Calculated properties

formula	symmetry	method	remark	result	lab value
CsIO3	R3m	r²SCAN	-	cell volume per atom 20.6 Å3/atom	volume 20.37 Å³/atom (296 K, diffraction)
HgF2	Pnma	GGA-PBE	-	formation energy per atom -1.37 eV atom⁻¹	HgF2 (fluorite (C1), Fm-3m): formation enthalpy -422.6 kJ/mol (298.15 K)
tetragonal V7O8	I-42m, no. 121	r2SCAN+U	the magnetic order is undecided	maximum on-site magnetic moment 2.05 μ_B; saturation magnetisation μ_0M_s 0.00 T; magnitude of the spin polarisation P at the Fermi energy 0.0 %; ferromagnetic stabilization energy relative to the lowest competing magnetic order -227 meV per magnetic atom	-
rhombohedral CrVO3	R-3, no. 148	r²SCAN	-	cell volume per atom 9.8 Å3/atom	-